iron(III) vanadate (FeVO4) in Pnc2 by r2SCAN+U -> maximum local spin magnetic moment μ_spin within a sphere 3.96 μB, mean spin splitting ⟨ΔEs⟩ of the filled bands (topmost 1 eV) 0.055 eV, splitting between spin-up and spin-down bands averaged over the bottom 1 eV of empty states 0.042 eV, stabilization energy of the best altermagnetic state over the best competing magnetic state -0.2 meV per magnetic atom; vs experiment: FeVO4 (P-1): ordered moment 4.51 μB (for Fe, the largest of three sites, along the ellipse's major axis, at 2 K, by neutron diffraction)